Task: estimate the rigid-ion Morse (force field) result for ZnSiO3 (R32).
Answer: shear modulus (Hill average) 73.65 GPa, Young's modulus (Hill average) 198.7 GPa, elastic constant C11 344.9 GPa, elastic constant C12 187.5 GPa, elastic constant C13 110.4 GPa and elastic constant C33 473.1 GPa

Q: What does PBE+D3(BJ) give for Ti2CS2 (I4/mmm) (remark: doubtful)?
A: The density of states within about 0.2 eV of the Fermi level is 0.250 states/eV per atom.

Q: What does DFT (PBE) give for W3SeO12 (Pmm2)?
A: The volume is 13.9 Å³ per atom.

Q: What does RPBE give for titanium palladium nickel silicide (Ti2PdNiSi2) (P21/m) (remark: doubtful: it includes the strain energy of another functional's geometry)?
A: The formation energy is -0.81 eV per atom.

Task: estimate the DFT (PBE) result for Sn7Ge (P-43m).
Answer: volume 34.8 Å³ per atom

Task: estimate the CHGNet 0.3.0 (machine-learned potential) result for Ga3AsSb2 (P3m1) (+3% biaxial strain in the (0001) plane, other dimensions held).
Answer: energy relative to the unstrained cell 10.76 meV/atom and mean in-plane stress, positive in tension 2.083 GPa

Q: What does DFT (LDA) give for O1-NiO2 (P-3m1) (+0.75% biaxial strain in the (0001) plane) (remark: without LO-TO splitting)?
A: The highest zone-center phonon frequency is 654 cm⁻¹.

Experimentally, Sr2CoTeO6 (P21/c) has an ordered moment of 2.25 μB (for Co, 4 K, neutron powder diffraction).
Task: estimate the PW91+U result for Sr2CoTeO6 (I4/m).
Answer: largest spin moment on one atom 2.662 μB

Task: estimate the hybrid DFT (HSE06) result for Hf2Sn2S7Te (Cm) (at 4 GPa).
Answer: calculated smallest direct gap 0.556 eV

Experiment gives TiZrO4 (Pbcn) a formation enthalpy of -2024.1 kJ/mol (298 K).
Q: What does PW91 give for titanium zirconium oxide (TiZrO4) (Cmmm) (remark: doubtful: it includes the strain energy of another functional's geometry)?
A: The formation energy is -3.23 eV per atom.

Task: estimate the LDA (VWN) result for SnReS2Se2 (P2/m).
Answer: density of states within about 0.2 eV of the Fermi level 0.580 states/eV per atom

Q: What does SCAN give for strontium ruthenium tin oxide (Sr2RuSnO6) (P4/mmm) (remark: not the ground state)?
A: The density of states within about 0.2 eV of the Fermi level is 0.195 states/eV per atom, the spin polarisation near the Fermi level is -93.63 % and the largest spin moment on one atom is 1.413 μB.

Q: What does DFT (r2SCAN) give for a 2D sheet of scandium tin sulfide (Sc2Sn2S5)?
A: The ionization potential is 5.75 eV.

Task: estimate the rev-vdW-DF2 result for a 2D sheet of niobium selenide (NbSe2) (+3% uniaxial strain along a shortest lattice vector).
Answer: density of states within about 0.2 eV of the Fermi level 0.695 states/eV per atom

In the lab, MgO (Fm-3m) shows a band gap of 7.8 eV (direct).
Q: What does DFT (PBEsol) give for MgO (P63/mmc)?
A: The calculated smallest direct gap is 2.776 eV.

Q: What does RPBE give for Lu2ScZn9 (P-3m1)?
A: The density of states within about 0.4 eV of the Fermi level is 0.664 states/eV per atom.

Q: What does HSEsol give for a sheet of InAlO3 (on the lattice of GaAlO3)?
A: The calculated band gap is 2.12 eV.

Q: What does DFT (PBEsol) give for gallium aluminum antimonide (GaAl4Sb5) (Imm2) (+1.5% biaxial strain in the (100) plane)?
A: The lattice constant a is 4.321 Å, the lattice constant b is 22.10 Å, the lattice constant c is 6.243 Å, the density is 4.381 g/cm³, the mean distance to the nearest neighbour is 2.677 Å and the shortest distance from Ga to its first shell of neighbours is 2.666 Å.

Q: What does DFT (PBEsol) give for TiNb intermetallic (I41/amd)?
A: The volume is 16.9 Å³ per atom.

Q: What does SevenNet-0 (machine-learned potential) give for Nb2V2WMo (C2/m)?
A: The bulk modulus is 195 GPa.

Task: estimate the DFT (PBEsol) result for TaNbC2 (R-3m).
Answer: density of states within about 0.2 eV of the Fermi level 0.332 states/eV per atom and mean Fermi velocity 7.582 10⁵ m/s

Q: What does DFT (r2SCAN) give for Sn3SiO8 (P2/m) (at 20 GPa)?
A: The longest distance from Si to its first shell of neighbours is 1.880 Å and the change in volume is -7.436 %.

Q: What does MACE-MPA-0 (machine-learned potential) give for NiAl intermetallic (R-3m) (+0.8% uniaxial strain along [1-100])?
A: The energy relative to the unstrained cell is 0.326 meV/atom and the uniaxial stress, positive in tension is 1.056 GPa.

Q: What does SevenNet-0 (machine-learned potential) give for Ga2AlNP2 (Imm2)?
A: The bulk modulus is 83 GPa.